DFT results

Na3InAs2 (P21/c) was studied in r²SCAN, where its atomic volume equals 24 Å³ per atom. Experimentally, Na3InAs2 (P21/c) has a volume of 23.91 Å³/atom (diffraction).